First-principles data

orthorhombic zinc germanium dinitride, (001) plane strained biaxially by +2.25% / r²SCAN (remark: without LO-TO splitting) / highest optical phonon frequency at Γ: 766 1/cm [measured: unstrained ZnGeN2 (Pna21): highest zone-centre phonon = 785.9 cm⁻¹ (single crystal, polarized micro-Raman)]
IrTiCu6 in P4/mmm, No. 123 / WC / near-Fermi-level density of states (DOS, window half-width ≈ 0.2 eV): 0.940 states/eV per atom
stannic oxide in Pmn21, No. 31 / AM05 (remark: doubtful: it relaxed to a cell whose proportions differ from the given one's by over 8%) / mean atomic volume: 11.2 Å^3/atom [measured: SnO2 (P42/mnm): volume = 11.92 Å³/atom (diffraction)]
TiZn3 in P63/mmc, No. 194 / BLYP / theoretical energy gap: 0.00 eV
Ca4Sn2SeS7 in Pm / r²SCAN (remark: without LO-TO splitting) / highest optical phonon frequency at Γ: 329 1/cm
TiTa2VC3 in R3m, No. 160 / PBEsol+DMFT / largest lasting magnetic moment of any d shell in the paramagnetic regime: 0.350 μ_B / largest instantaneous d-electron local moment: 1.841 μ_B / effective mass enhancement: 1.180
SrCa2Ga4 in Immm, No. 71 / PBEsol / Debye temperature from elastic wave velocities: 294.5 K
Pd2Ge in I4/mmm / PBEsol / bulk resistivity × MFP, basal plane: 16.10 10⁻¹⁶ Ω m² / (ρλ)_c: 6.849 10⁻¹⁶ Ω m² / structural energy difference relative to the P-62m form: 112.8 meV per atom
GaAl4Sb3As2 in R3m, No. 160 / PBEsol (remark: without LO-TO splitting) / highest optical phonon frequency at Γ: 357 1/cm
AgInCl4 in I-4, No. 82, under an applied pressure of 3 GPa / PBEsol / frequency of the lowest Γ-point optical mode (negative values denote imaginary frequencies): 34.80 1/cm / mean clamped-ion dielectric constant: 3.796 / long-wavelength refractive index n∞ averaged over polarisation directions: 1.948
AgNiSn in P4/nmm, No. 129 / r²SCAN / (ρλ)_c: 13.77 10⁻¹⁶ Ω m²
HfTa2C3 in Immm, No. 71 / r²SCAN / near-Fermi-level density of states (DOS, window half-width ≈ 0.2 eV): 0.263 states/eV per atom
MnSnTaS6 in P3m1 / HSE06 / theoretical energy gap: 0.00 eV
HfGe in Fm-3m, No. 225 / r²SCAN / near-Fermi-level density of states (DOS, window half-width ≈ 0.2 eV): 0.217 states/eV per atom / mean Fermi speed: 5.834 10⁵ m/s / Hill-averaged shear modulus GH: 60.39 GPa / polycrystalline Young's modulus (Hill): 156.0 GPa / C11: 286.7 GPa / C12: 43.76 GPa
InB3N4 in P-4m2, No. 115 / HSE06 / Debye temperature from elastic wave velocities: 1010 K
Y4TiAl5 in P4/mmm, No. 123 / r²SCAN / near-Fermi-level density of states (DOS, window half-width ≈ 0.2 eV): 0.344 states/eV per atom / degree of spin polarisation around EF: -9.49 % / maximum atom-resolved spin moment: 0.970 μ_B